DFT results

Formula & Space group & System & experiment & Theory & Result \\
\hline
cinnabar-type HgTe & - & I incorporated on the Te sublattice (I$_{\mathrm{Te}}$), 1 in every 12 substituted & - & r2SCAN meta-GGA & cell length a 4.625 Å; unit-cell edge length c 10.57 Å; avg. dopant–NN distance (2 neighbors) 2.992 Å; change in average atomic volume -0.627 % \\
ZnSnPAs & Pmm2, No. 25 & Cd incorporated on the Zn sublattice (Cd$_{\mathrm{Zn}}$), 1 in every 8 substituted & - & DFT (PBE) & cell length a 4.137 Å; b-axis length 4.152 Å; unit-cell edge length c 5.841 Å; avg. dopant–NN distance (4 neighbors) 2.599 Å; change in average atomic volume 1.473 % \\
anti-NiAs-type NbN & - & Zr incorporated on the Nb sublattice (Zr$_{\mathrm{Nb}}$), 1 in every 18 substituted & - & DFT (PBE) & cell length a 2.993 Å; unit-cell edge length c 5.560 Å; avg. dopant–NN distance (6 neighbors) 2.259 Å; change in average atomic volume 0.631 % \\
In$_{4}$GaAlP$_{6}$ & Pm, No. 6 & - & - & DFT (PBE) & cell length a 7.116 Å; b-axis length 4.100 Å; unit-cell edge length c 10.05 Å \\
SrCu$_{2}$Ge$_{2}$ & I4/mmm, No. 139 & - & a = 4.28, c = 10.31 Å & DFT (PBEsol) & cell length a 4.219 Å; unit-cell edge length c 10.18 Å; crystallographic density D$_{x}$ 6.600 g/cc; mean nearest-neighbour distance 2.613 Å; separation of the closest pair of atoms 2.454 Å \\
ordered In$_{0.2}$Ga$_{0.4}$Al$_{0.4}$As & R3m, No. 160 & Ge incorporated on the As sublattice (Ge$_{\mathrm{As}}$) (next to 4 Al), 20% Ge doping & - & DFT (PBEsol) & cell length a 4.058 Å; unit-cell edge length c 50.90 Å; avg. dopant–NN distance (4 neighbors) 2.524 Å; change in average atomic volume 1.009 % \\
ordered Mg$_{0.8}$Cd$_{0.2}$S & R3m, No. 160 & - & - & DFT (PBE) & cell length a 4.062 Å; unit-cell edge length c 49.72 Å \\
Ba$_{2}$TiNbO$_{6}$ & P4/mmm, No. 123 & Cl incorporated on the O sublattice (Cl$_{\mathrm{O}}$) (next to 1 Nb and 1 Ti), 8.33% Cl doping & - & DFT (PBE) & cell length a 4.100 Å; unit-cell edge length c 8.601 Å; avg. dopant–NN distance (2 neighbors) 2.468 Å; change in average atomic volume 6.074 % \\